Calculated properties

1. ordered Sn0.25Si0.75 (P-3m1), phosphorus substituting for silicon (next to 4 Si), 1/24 substitution: WC (remark: doubtful) total spin magnetic moment of the cell 0.230 μB, largest local magnetic moment (spin contribution) 0.014 μB
2. AlB2N2P (Imm2): PBE density of electronic states g(E) within roughly 0.4 eV on either side of the Fermi level 0.179 states/eV per atom
3. C54 TiSi2(001) slab, 10.6 Å thick layer: LDA surface energy γ 2.2 J/m^2
4. Sr2NI(11-20) slab (R-3m), 5.9 Å thick layer: PBEsol average nearest-neighbor distance 2.667 Å, separation of the film's two opposite outermost atomic planes 4.900 Å, minimum interatomic distance 2.320 Å
5. CrLiSSe (R3m), neutral sulfur vacancy, 28-atom supercell: PBE average outward relaxation of the first-neighbor shell around the defect 0.242 Å, maximum displacement of a host atom from its unrelaxed position 0.328 Å
6. zinc-blende CdS: PBEsol polycrystalline longitudinal sound velocity 4.188 km s⁻¹, vt (polycrystal) 1.904 km s⁻¹, Debye temperature from elastic wave velocities 219.0 K; vs lab value: CdS (P63mc): longitudinal speed of sound 4.25 km/s (single crystal, low temperature, resonant Brillouin scattering); CdS (hexagonal, class 6mm, P63mc): transverse speed of sound 1800 m/s (piezoelectrically stiffened shear mode v4D); CdS (wurtzite, P63mc): Debye temperature 219 K (0 K)
7. InBr (Cmcm), 2D slab, 3L: PBE0@PBE computed minimum direct band gap 2.734 eV; vs lab value: bulk InBr (Cmcm): smallest direct gap 2.33 eV (2 K, polarised reflection)
8. zinc-blende AlAs: PET-MAD-S 1.6 (machine-learned potential) mean atomic volume 23 Å^3/atom; vs lab value: volume 22.67 Å³/atom (diffraction)
9. FeGa2S4 (P-3m1), sheet, 2 layers: rev-vdW-DF2 cleavage energy Ecl 0.3 J/m^2
10. H5As3O10 (P-1): MACE-MPA-0+D3(BJ) (machine-learned potential) mean atomic volume 11 Å^3/atom; vs lab value: volume 10.29 Å³/atom (diffraction)
11. WC-type MoP: LDA formation energy per atom -0.8 eV/atom
12. Ni2Si (Fm-3m), (110) surface, 16.9 Å film: PBE electron work function 4.8 eV; vs lab value: Ni2Si (Pnma): work function 4.94 eV
13. AlGaAu, (110) thin film, ~11 Å thick, outermost Al replaced by Sn: r2SCAN+rVV10 density of electronic states g(E) within roughly 0.2 eV on either side of the Fermi level 0.340 states/eV per atom
14. ordered Mg0.5Cd0.5S (P4/mmm): HSE06@PBE computed band gap Eg 1.1 eV
15. Cr2HgS4 (I4_1/amd): BLYP largest local magnetic moment (spin contribution) 2.813 μB; vs lab value: Cr2HgS4 (Fd-3m): ordered moment 2.71 μB (for Cr, 4.2 K)
16. KSbO3 (R-3): PBE computed band gap Eg 2.9 eV
17. CrCuS2 (R3m), cobalt substituting for chromium, 25% Co doping, +3% biaxial strain in the (0001) plane: LDA (remark: doubtful: the moment doesn't fit the electron count, so bands are partly filled on this k-mesh) total spin magnetic moment of the cell 8.283 μB, largest local magnetic moment (spin contribution) 2.556 μB
18. HgCd2Se2S (P3m1): PBEsol (remark: doubtful) c13 39.15 GPa, c33 85.82 GPa, c44 13.47 GPa
19. Ge2SSe (P21/m), sheet, 4 layers: HSE06@PBE E_vac − E_VBM 5.2 eV; vs lab value: Ge2SSe (alloy, Pnma): ionisation energy 5.6 eV (XPS)
20. AuLi3 (Fm-3m), neutral lithium vacancy (next to 8 Li), 32-atom simulation cell, Au-rich chemical potentials: MACE-MPA-0 (machine-learned potential) E_form -0.1 eV
21. ordered Ge0.75Sn0.25(10-10) slab (P-3m1), d_slab = 7.2 Å, hydrogen termination: PBE (remark: doubtful: it includes the strain energy of another functional's geometry) γ (relative to bulk and molecular H2) 0.328 J/m^2
22. Hg3O2Cl2 (P21/c): PBE minimum interatomic distance 2.082 Å
23. CuPt-type In0.5Ga0.5As, silicon substituting for gallium, 1/7 substitution: PET-OMAD-S (machine-learned potential) substitutional energy 0.8 eV
24. L10 NiPt (P4/mmm): SevenNet-l3i5 (machine-learned potential) mean atomic volume 13 Å^3/atom